Computed values

Q: What does DFT (PBE) give for a (001)-oriented ZrTi$_{2}$N$_{3}$ surface [Immm, no. 71] (9.3 Å slab)?
A: The work function is 3.36 eV.

Task: estimate the DFT (PBE) result for a (11$\bar{2}$0)-oriented TiS surface [P$\bar{6}$m2, no. 187] (9.6 Å slab).
Answer: work function 3.53 eV

As measured, FeB (Pnma) has a work function of 3.6 eV.
Task: estimate the DFT (PBE) result for the (001) surface of β-FeB [Pnma] (4.0 Å film).
Answer: work function 4.77 eV

Task: estimate the r2SCAN meta-GGA result for a thin film exposing the (10$\bar{1}$0) face of TiMoN$_{2}$ (film thickness ~7 Å).
Answer: work function 4.31 eV

Q: What does DFT-LDA give for a (110)-oriented B2 CoFe surface [Pm$\bar{3}$m, no. 221] (4.0 Å slab)?
A: The work function is 4.91 eV.

Q: What does PBE+D3(BJ) give for a (10$\bar{1}$0)-oriented LiAg surface [R$\bar{3}$m, no. 166] (6.8 Å slab)?
A: The work function is 3.30 eV.

Measurements on NbSe2 (P63/mmc) find a work function of 5.9 eV.
Q: What does PBE+D3(BJ) give for a 2D sheet of 1T-NbSe$_{2}$ (2 layers thick)?
A: The work function is 4.99 eV.

Task: estimate the RPBE result for a (11$\bar{2}$0)-oriented Li$_{3}$InGa surface [R3m, no. 160] (4.6 Å slab).
Answer: work function 3.12 eV

Task: estimate the r2SCAN meta-GGA result for a (10$\bar{1}$0)-oriented ordered In$_{0.5}$Ga$_{0.5}$N surface [R$\bar{3}$m, no. 166] (5.5 Å slab).
Answer: work function 4.98 eV

Task: estimate the DFT-LDA result for a (010)-oriented Ag$_{3}$Zn surface [C2/m, no. 12] (4.3 Å slab).
Answer: work function 4.31 eV

Task: estimate the PW91 result for the (110) surface of VCo2Si [Fm-3m] (8.0 Å film).
Answer: work function 4.68 eV

Q: What does DFT (PBE) give for a (010)-oriented NbW surface [Cmme, no. 67] (9.1 Å slab)?
A: The work function is 4.60 eV.

In experiments on Mg (phase not stated), the work function is 3.66 eV (polycrystal or average over low-index faces).
Task: estimate the DFT (PBEsol) result for a (001)-oriented Mg surface [Fm$\bar{3}$m, no. 225] (6.8 Å slab).
Answer: work function 3.45 eV

Q: What does PW91 give for a (010)-oriented IrPtSi$_{2}$ surface [P2$_{1}$/m, no. 11] (7.1 Å slab)?
A: The work function is 4.73 eV.

Task: estimate the BLYP result for a (010)-oriented Zr$_{3}$WRu$_{2}$Si$_{3}$ surface [Amm2, no. 38] (11.9 Å slab).
Answer: work function 3.22 eV

Task: estimate the DFT (PBE) result for the (100) surface of ZrPtSi2 [Pmn21] (4.1 Å film).
Answer: work function 4.47 eV

Task: estimate the DFT (PBE) result for a (11$\bar{2}$0)-oriented PtSeTe surface [P3m1, no. 156] (9.8 Å slab).
Answer: work function 4.74 eV

Task: estimate the r2SCAN+D3(BJ) result for a (001)-oriented CrB-type CaSi surface [Cmcm, no. 63] (7.7 Å slab).
Answer: work function 3.54 eV

Q: What does r2SCAN meta-GGA give for a thin film exposing the (001) face of WMo$_{2}$ (~13 Å thick ({110} of the parent cubic lattice))?
A: The work function is 4.57 eV.

Q: What does DFT (PBEsol) give for a (001)-oriented Ca$_{2}$CuO$_{3}$ surface [Immm, no. 71] (12.0 Å slab)?
A: The work function is 2.75 eV.

Task: estimate the HSE06 hybrid DFT result for a thin film exposing the (100) face of ordered Hf$_{0.5}$Ti$_{0.5}$Si (thickness: approx. 7 Å, indexing: ordered cell, substitution: Nb for outermost Ti) (remark: doubtful: this k-mesh is coarse for a metal).
Answer: work function 3.85 eV

Task: estimate the DFT (PBE) result for the (0001) surface of PtAu2Cu9 [P-3m1] (19.2 Å film).
Answer: work function 4.83 eV

In experiments on Ga (Cmce), the work function is 4.35 eV (polycrystal, 273 K, photoemission).
Q: What does DFT-LDA give for a (010)-oriented α-Ga surface (3.8 Å slab)?
A: The work function is 4.22 eV.

Task: estimate the DFT (PBEsol) result for a (110)-oriented CoAuSb$_{4}$ surface [P2/m, no. 10] (6.3 Å slab).
Answer: work function 4.52 eV

Q: What does WC give for a (100)-oriented NbMo surface [Cmmm, no. 65] (11.3 Å slab)?
A: The work function is 3.80 eV.

Q: What does r2SCAN meta-GGA give for a (110)-oriented Hf$_{2}$VRh surface [P4/mmm, no. 123] (9.1 Å slab)?
A: The work function is 4.14 eV.

Q: What does DFT (PBEsol) give for a (10$\bar{1}$0)-oriented ordered Sc$_{0.5}$In$_{0.5}$N surface [R$\bar{3}$m, no. 166] (4.7 Å slab)?
A: The work function is 3.66 eV.

Q: What does DFT (PBE) give for substitutional Re on the Mo site in a sheet of MoTe$_{2}$ (25% Re doping)?
A: The work function is 3.81 eV.

Q: What does DFT-LDA give for a 2D sheet of InAl$_{2}$P$_{3}$ [P3m1, no. 156] (1-layer-thick film) (remark: doubtful)?
A: The work function is 5.51 eV.

Q: What does DFT (PBE) give for a (010)-oriented oP10-FeB$_{4}$ surface (10.5 Å slab) (remark: doubtful)?
A: The work function is 5.89 eV.

Task: estimate the DFT (PBE) result for a (100)-oriented ordered Zr$_{0.5}$Ti$_{0.5}$Si surface [Pmn2$_{1}$, no. 31] (3.7 Å slab).
Answer: work function 4.01 eV

Task: estimate the DFT (PBEsol) result for a (110)-oriented RhNiAl$_{2}$ surface [P4/mmm, no. 123] (6.2 Å slab).
Answer: work function 4.85 eV